Benchmark for Lu2Si2O7 (P43212)

Lattice constant a
- calculated, DFT (r2SCAN): 6.556 Å
- measured: 6.562 Å (293 K, diffraction)

Lattice constant c
- calculated, DFT (r2SCAN): 11.95 Å
- measured: 11.954 Å (293 K, diffraction)

Volume
- calculated, DFT (PBEsol): 11.63 Å³/atom
- calculated, SevenNet-0 (machine-learned potential): 11.83 Å³/atom
- calculated, DFT (r2SCAN): 11.67 Å³/atom
- measured: 11.70 Å³/atom (293 K, diffraction)